Calculated properties

| crystal | space group | case | theory | remark | result | lab value |
|---|---|---|---|---|---|---|
| Ga2LaPd | Cmmm, no. 65 | at 9 GPa | DFT-r2SCAN | - | a-axis length 4.176 Å; b lattice parameter 17.98 Å; lattice parameter c 4.187 Å; ρ_calc 8.128 g/cm^3; mean nearest-neighbor separation 2.649 Å; mean distance d_avg of the 6 nearest atoms from the Pd site 2.562 Å | - |
| GeSi5N8 | R-3m | at 12 GPa | GFN1-xTB (tight binding) | doubtful | reciprocal of the direction-averaged inverse hole effective mass 3.536 mₑ | - |
| IrRh2Sn | I4/mmm, no. 139 | +3.6% uniaxial strain along [001], other dimensions held | DFT-r2SCAN | - | DOS near EF (about ±0.2 eV) 1.179 states/eV per atom; Fermi-surface average of vF 2.271 10⁵ m/s; elastic strain energy 20.46 meV per atom; uniaxial stress (+ tensile, − compressive) 11.67 GPa | - |
| PtSe4W | P2/m, no. 10 | - | rev-vdW-DF2 | - | DOS near EF (about ±0.2 eV) 0.545 states/eV per atom | - |
| Ni3Pt3Sn2 | P-4m2, no. 115 | - | DFT-PBEsol | - | ρ_calc 14.44 g/cm^3; mean nearest-neighbor separation 2.691 Å; a-axis length 3.843 Å; lattice parameter c 7.779 Å; mean distance d_avg of the 12 nearest atoms from the Sn site 2.729 Å | - |
| CoMnP | Pnma, no. 62 | -1% biaxial strain in the (100) plane | PET-OMat-S (machine-learned potential) | - | average volume per atom 11.2 Å^3/atom | unstrained CoMnP (Pnma): volume 11.68 Å³/atom (diffraction) |
| LiNbO3-type O3SnZn | R3c, no. 161 | - | DFT-PBEsol | - | reciprocal of the direction-averaged inverse hole effective mass 2.201 mₑ | - |
| Bi4GeSnTe8 | - | isolated sheet, +3.6% biaxial strain in its plane | DFT-PBEsol | - | elastic strain energy 16.97 meV per atom; avg. in-plane σ2D (tension > 0) 3.112 N/m | - |